Simulation summary

VO [Amm2] by r2SCAN+U => formation energy -2.09 eV per atom [experimental value: VO (Fm-3m): formation enthalpy = -100 kcal/mol, or -2.17 eV/atom (298 K)]
VAuCs2S4 [Fddd] by r2SCAN+rVV10 => calculated band gap 1.44 eV
SnCs4SeCl4 [C2/m] by r2SCAN+rVV10 => formation energy -1.88 eV per atom
NiC2N4H2 (nickel(II) bis(hydrogencyanamide)) [Pnnm] by r2SCAN+rVV10 => largest atomic moment 1.60 μB, magnetisation 0.26 T, lead of parallel spins over the best other order 3 meV per magnetic atom
Tl2Te3 (dithallium tritelluride) [Cc] by DFT (r2SCAN) => net magnetic moment 0.00 μB per atom
vacancy-ordered double perovskite cesium hexabromotellurate, start: r²SCAN by GW (G0W0@r2SCAN) => calculated band gap 3.35 eV [experimental value: optical gap = 2.2 eV (optical)]
Pd3La4Sb8 [P-42m] by DFT (PBE) => density 7.48 g/cm³, energy above competing phases 9 meV/atom, cohesive energy 4.19 eV/atom, states at Fermi level 0.56 per eV per atom
MgInGaO4 [R3m] by DFT (r2SCAN) => density 5.58 g/cm³, energy above competing phases 27 meV/atom, cohesive energy 4.87 eV/atom
HfLiRbF6 [F-43m] by r2SCAN+rVV10 => density 4.69 g/cm³, energy above competing phases 57 meV/atom, cohesive energy 5.29 eV/atom
B2 CoFe [Pm-3m], transition: Curie by PBE linear response, mean field => mean-field Curie temperature by linear response 2435 K
Bi3SnMg5Li3 [R3m] by hybrid DFT (HSE06) => formation energy -0.46 eV per atom
Sr3Li4Ge2N6 [C2/m] by HSEsol => calculated band gap 3.49 eV
LaSrF5 [P4/mmm] by r2SCANh => calculated band gap 7.05 eV
pyrochroite (Mn(OH)2) [P-3m1] by DFT (PBE) => largest atomic moment 4.19 μB, magnetisation 0.00 T, lead of parallel spins over the best other order -27 meV per magnetic atom [experimental value: ordered moment = 4.9 μB (trigonal, for Mn, 4.2 K)]
Ca2PbHfO6 [P21/c] by r2SCAN+rVV10 => net magnetic moment 0.00 μB per atom
NbLiN2 [Pnma] by a learned potential, on a structure that the potential relaxed and DFT didn't => volume by a learned potential, on a structure that it relaxed and DFT didn't 11.65 Å³ per atom, formation energy by a learned potential, on a structure that it relaxed and DFT didn't -0.968 eV per atom, energy above rivals by a learned potential, on a structure that it relaxed and DFT didn't 34 meV per atom